Te (R-3)
functional: hybrid DFT (HSE06)
calculated direct band gap: 1.528 eV
experiment: Te (P3221): band gap = 0.33 eV

C7H5F2NO (#4), P = 2 GPa
functional: r²SCAN+D3(BJ)
calculated direct band gap: 3.992 eV

InGa4PSb4 (#82)
functional: GW (G0W0@HSE06)
calculated direct band gap: 1.111 eV

cubic BaTiO3 (Pm-3m)
functional: hybrid DFT (HSE06)
calculated direct band gap: 3.325 eV
experiment: band gap = 3.41 eV (thermal gap from high-temperature equilibrium conductivity (above 600 C), conductivity minimum vs PO2)

Kr (Fm-3m)
functional: DFT-LDA
calculated direct band gap: 6.783 eV
experiment: Kr (solid, Fm-3m): band gap = 11.7 eV

calcium bismuth oxide (Ca5Bi2O2) (#123), +2.4% biaxial strain parallel to (001)
functional: GW (G0W0@HSE06)
calculated direct band gap: 2.254 eV
50th-percentile optical transition energy: 5.182 eV

CH4N2Se (#26), applied [100]–[001] shear of +3.6%
functional: HISS
calculated direct band gap: 4.482 eV
m_h* (harmonic average over directions): 1.114 m0

Sr2SH2 (#164), applied [1-100]–[0001] shear of +6.75%
functional: sX-LDA
calculated direct band gap: 3.414 eV
50th-percentile optical transition energy: 7.196 eV

barium lutetium oxide (Ba3Lu2O6) (#139)
functional: WC
calculated direct band gap: 2.428 eV

AuAlGeSe4 (#82)
functional: hybrid DFT (HSE06)
calculated direct band gap: 1.901 eV

MgIn2SiN4 (#121)
functional: DSH
calculated direct band gap: 2.889 eV

Pb3Be3S2Se4 (#8), -0.75% strain applied along the [010] axis
functional: hybrid DFT (HSE06)
calculated direct band gap: 2.072 eV
50th-percentile optical transition energy: 5.217 eV